Y2Sc3N5 (R-3m) was studied in PBEsol, where its formation energy equals -1.96 eV atom⁻¹.
In2NAs (P3m1) ((0001) biaxial strain, ε = -0.75%) was studied in PBE, where its a-axis lattice constant equals 3.908 Å, its c lattice constant equals 19.92 Å, its theoretical density equals 6.024 g/cm^3, its nearest-neighbor distance averaged over all atoms equals 2.334 Å, its shortest In nearest-neighbour distance equals 2.180 Å and its longest In–neighbour distance in the first coordination sphere equals 2.633 Å.
lacunar spinel GaV4S8 (F-43m) was studied in PBE, where its near-Fermi-level density of states (DOS, window half-width ≈ 0.4 eV) equals 0.406 states/eV per atom, its DOS spin polarization near E_F equals -27.61 % and its largest on-site spin moment equals 1.208 μ_B. Experimentally, GaV4S8 (R3m) has an ordered moment of 0.3 μB (for V, the larger of two sites' moments, at 1.5 K, by neutron diffraction, on a powder).
CsGeI3 (caesium germanium iodide) (P4/mbm) was studied in PBEsol, where its hole eff. mass (directional harmonic avg.) equals 0.035 m₀.
2H-Si0.5Ge0.5 (uniaxially strained by +2% along [1-100]) was studied in PW91, where its average volume per atom equals 22.4 Å^3/atom.
Within PBE, CdSiN2 (R3m) is found to have an average volume per atom of 12.5 Å^3/atom.
MnFePtCo (P4mm) (-1.2% biaxial strain in the (100) plane) was studied in PBEsol (remark: doubtful), where its net magnetic moment μ equals 0.00 Bohr magnetons per atom.
Within HSE06@PBE, rhombohedral double perovskite BiBa2SbO6 ((10-10) biaxial strain, ε = -1.6%) is found to have a computed VBM–CBM gap of 2.98 eV.